With PBE, we obtain for Ge3Si3N8 (R-3m) (+0.5% biaxial strain parallel to (0001)) a strain normal to the (0001) plane of -0.130 %.

With WC, we obtain for Pb2ZrTiO6 (P4mm) a calculated smallest direct gap of 2.337 eV.

With GFN1-xTB (tight binding), we obtain for ZB InAs (+2% [111] uniaxial strain) (remark: without LO-TO splitting) a highest zone-center phonon frequency of 226 cm-1. As measured, unstrained InAs (zincblende, F-43m) has a highest zone-centre phonon of 217.4 cm⁻¹ (300 K, polarized micro-Raman).

With PBE, we obtain for WMo2N3 (P6_3/mmc) (remark: doubtful: it includes the strain energy of another functional's geometry) a formation energy of -0.33 eV/atom.

Calculations on Cd4Pb2S5Te (P3m1) with PBE yield a formation energy of -0.50 eV/atom.

Calculations on Sr2RuHfO6 (P4/mmm) with TPSS yield a density of states within about 0.2 eV of the Fermi level of 0.225 states/eV per atom and a largest spin moment on one atom of 1.410 μB.

Calculations on RuNbCN (P-6m2) with r2SCAN (remark: doubtful: it includes the strain energy of another functional's geometry) yield a formation energy of -0.15 eV/atom.

Calculations on Pt3Pb2TeS (R3m) (+1.5% biaxial strain parallel to (0001)) with PBE (remark: doubtful) yield a lattice constant a of 6.404 Å, a lattice constant c of 14.32 Å, a shortest distance from Te to its first shell of neighbours of 2.595 Å and a longest distance from Te to its first shell of neighbours of 2.595 Å.

Calculations on NiCu2Zn (P4/mmm) with PBEsol yield a density of states within about 0.2 eV of the Fermi level of 0.277 states/eV per atom and a mean Fermi velocity of 6.636 10⁵ m/s.

Calculations on Sc4InBAs6 (P3m1) with r2SCAN yield a volume of 24.6 Å³/atom.

Calculations on Cu2ZnPbS4 (I-4) with PET-OMAD-S (machine-learned potential) yield a formation energy of -0.39 eV/atom.

Calculations on InScAl2N4 (P3m1) (+1% biaxial strain parallel to (10-10)) with r2SCAN yield a calculated smallest direct gap of 1.980 eV.